## Ta-Ru-Ag-Al compound TaRuAgAl in F4̄3m
DFT-PBE results
near-Fermi-level density of states (DOS, window half-width ≈ 0.2 eV): 0.957 states/eV per atom
avg. Fermi velocity vF: 2.552 10⁵ m/s

## Ta₄N₅ (tantalum nitride) in I4/m
DFT-PBEsol results
unit cell dimension a: 6.820 Å
c lattice constant: 4.259 Å
ρ_calc: 13.31 g/cm³
avg. NN distance rNN: 2.099 Å
measured: a = 6.835, c = 4.272 Å